formula	space group	system	method	remark	result	observed
Zn7S4Se3	R3m	-	HSE12s	-	theoretical largest energy gap near the Fermi level 2.771 eV; theoretical HOMO-LUMO gap 2.771 eV	-
KMg4Bi3	P4/mmm	-	DFT-r2SCAN	-	theoretical largest energy gap near the Fermi level 0.781 eV; theoretical HOMO-LUMO gap 0.781 eV	-
La2MoO6	P21/c	neutral vacancy on the O sublattice (V_O) (site 3 of 3), 36 atoms/cell	HSEsol	doubtful: a label or description may not fit the structure that was computed	theoretical largest energy gap near the Fermi level 2.264 eV; theoretical HOMO-LUMO gap 1.520 eV; net magnetic moment of the simulation cell (spin only) 2 μ_B; max. atomic spin moment m_s 0.500 μ_B	undoped La2MoO6 (I-42m): band gap = 3.65 eV (powder, absorption edge from reflection spectrum)
Zn4SSe3	P-43m	neutral Zn vacancy, 32-atom cell	DFT-r2SCAN	doubtful: the moment doesn't fit the electron count, so bands are partly filled on this k-mesh	theoretical largest energy gap near the Fermi level 2.002 eV; theoretical HOMO-LUMO gap 0.000 eV	-
YPSe4	-	Sb substituting for P in a sheet, 1 in 6	HISS+SOC	-	theoretical largest energy gap near the Fermi level 2.535 eV; theoretical HOMO-LUMO gap 2.535 eV	-
Cd3Hg3Zn2Se8	Cmm2	-	GW (G₀W₀@r2SCAN)	-	theoretical largest energy gap near the Fermi level 0.597 eV; theoretical HOMO-LUMO gap 0.597 eV	-
pyrochlore Ca2Ta2O7	-	substitutional Au on the Ta site (Au_Ta), 1/8 substitution	DFT-HSE06	-	theoretical largest energy gap near the Fermi level 1.611 eV; theoretical HOMO-LUMO gap 1.299 eV	-
CsHf2Br9	P2/c	substitutional S on the Br site (S_Br) (site 2 of 5), 1/36 substitution	vdW-DF-cx	doubtful	theoretical largest energy gap near the Fermi level 2.139 eV	-
InAl7As8	Pmm2	neutral As antisite on the Al site (As_Al) (site 3 of 5), 32 atoms/cell	B3PW91	doubtful	theoretical largest energy gap near the Fermi level 0.803 eV	-
In8Te4Se3S	Pm	neutral vacancy on the In sublattice (V_In) (site 6 of 8), 32 atoms/cell	HSE06+D3(BJ)	-	theoretical largest energy gap near the Fermi level 0.671 eV; theoretical HOMO-LUMO gap 0.000 eV	-
Se2S	P21	Sb substituting for Se (site 2 of 2), 1 in 24	mBEEF	-	theoretical largest energy gap near the Fermi level 0.791 eV; theoretical HOMO-LUMO gap 0.791 eV	-
CsTlTe	P3m1	-	evGW0@r2SCAN	-	theoretical largest energy gap near the Fermi level 3.024 eV; theoretical HOMO-LUMO gap 3.024 eV	-